DFT results

Calculations on monoclinic Cs₄Sn₂S₅ (Cm) with r2SCAN yield an average volume per atom of 39.5 A^3/atom.
Calculations on MgAl2S4 (I-4) with evGW0 yield a computed E_g of 5.37 eV. Experiment gives MgAl2S4 (Pnma) a band gap of 4.14 eV (single crystal, 300 K, optical energy gap).
With r2SCAN+rVV10, we obtain for rhombohedral Ag₂TcCl₆ (R3̄) an average volume per atom of 22.4 A^3/atom.
With r2SCAN with spin-orbit coupling, we obtain for triclinic Rb₃Bi₂Br₉ (P1) a spin splitting at the top of the valence band with the r2SCAN meta-GGA of 19 meV, an α_R (VBM, r2SCAN) of 0.10 eV Å, a uniaxial share of the spin texture around the valence band maximum, calculated with r2SCAN of 50 %, a r2SCAN overall share of valence-band-edge spins along a single axis of 50 % and a r²SCAN spin-splitting energy ΔE at the CBM of 125 meV.
With PBE, we obtain for monoclinic Ba₃MgSi₂ (P2₁/m) a crystal density of 4.12 g/cm^3, a ΔE vs. competing phases of 41 meV atom⁻¹, a cohesive energy of the solid of 3.04 eV atom⁻¹ and a density of states at the Fermi level of 0.098 per eV per atom.
With r2SCAN, we obtain for tetragonal RbIF₈ (I4mm) a formation energy of -1.78 eV atom⁻¹.
Calculations on hexagonal Re₂Co₃Si (P6₃/mmc) with r2SCAN yield a crystal density of 14.03 g/cm^3, a ΔE vs. competing phases of -12 meV atom⁻¹, a cohesive energy of the solid of 5.83 eV atom⁻¹ and a density of states at the Fermi level of 0.54 per eV per atom.
With PBE, we obtain for tetragonal LiSbF₆ (P4₂/m) a formation energy of -2.49 eV atom⁻¹.
With r2SCAN+rVV10, we obtain for tetragonal CsAuCl₃ (I4̄2m) (no spin) a crystal density of 3.99 g/cm^3 and a cohesive energy of the solid of 2.95 eV atom⁻¹.
With r2SCAN+rVV10, we obtain for CoMnPN3 (Cc) a maximum spin polarization of the current over all directions of 0.0 %, a max. AM spin splitting of 0.00 eV, an average AM spin splitting of 0.000 eV and an E(lowest non-altermagnetic order) − E(lowest altermagnetic order) of -50.5 meV per magnetic atom.
With r2SCAN+U, we obtain for CrV4O6 (C2/m) (remark: the magnetic order is undecided) a site magnetic moment (max.) of 2.38 μ_B, a saturation magnetization of 0.00 T and an energetic preference for ferromagnetism over the lowest-lying alternative ordering of -176 meV per magnetic atom.
With PBE, we obtain for tetragonal BaLa₂CoO₅ (I4/mcm) a site magnetic moment (max.) of 2.22 μ_B, a saturation magnetization of 0.25 T and an energetic preference for ferromagnetism over the lowest-lying alternative ordering of 2 meV per magnetic atom.
Calculations on trigonal CoSiF₆ (P312) with PBEsol+U+V yield a d-orbital contribution to the valence band maximum from PBEsol+U+V of 23 %, a mean linear-response U of 7.58 eV and a mean extended Hubbard parameter V for metal–ligand pairs (linear response) of 1.15 eV.
Calculations on cubic Ba₂CuNbO₆ (Fm3̄m) with HSE06 yield a computed E_g^dir of 2.09 eV.
With rev-vdW-DF2, we obtain for hexagonal LaF₃ (P6₃/mmc) a crystal density of 5.91 g/cm^3 and a ΔE vs. competing phases of 20 meV atom⁻¹. When LaF3 (hexagonal, P-3c1) is measured, the density is 5.9 g/cm³ (298 K).
With PBE, we obtain for hexagonal CrN (P6₃/mmc) (no spin) a formation energy of -0.50 eV atom⁻¹. Experiment gives CrN (Fm-3m) a formation enthalpy of -123.1 kJ/mol (298 K).
Calculations on orthorhombic Mn₁₁SiO₂₄ (Pmmm) with r2SCAN+U yield a net magnetic moment μ of 0.08 μB/atom.
Calculations on tetragonal Mn₂CoCuSb₂ (I4̄2d) with r2SCAN yield a site magnetic moment (max.) of 3.90 μ_B, a saturation magnetization of 0.90 T, a magnitude of the spin polarization at the Fermi level of 71 % and an energetic preference for ferromagnetism over the lowest-lying alternative ordering of 134 meV per magnetic atom.
With r2SCAN, we obtain for tetragonal Lu₃Ni₂B₂C₃ (I4/mmm) a formation energy of -0.57 eV atom⁻¹.
With PBE, we obtain for Li5CdGeBi (R3m) a formation energy of -0.40 eV atom⁻¹.
With PBE, we obtain for HfCo4Ge2 (P42/mnm) an average volume per atom of 13.2 A^3/atom.
With HSE06+D3, we obtain for monoclinic ClO₂F (Cm) an average volume per atom of 18.0 A^3/atom.
Calculations on D022 TaAl₃ with PBE yield a net magnetic moment μ of 0.00 μB/atom.
With r2SCAN+U, we obtain for monoclinic Li₅Ni₂Fe₂O₁₀ (C2) (remark: the magnetic order is undecided) a site magnetic moment (max.) of 3.92 μ_B, a saturation magnetization of 0.63 T and an energetic preference for ferromagnetism over the lowest-lying alternative ordering of 0.0 meV per magnetic atom.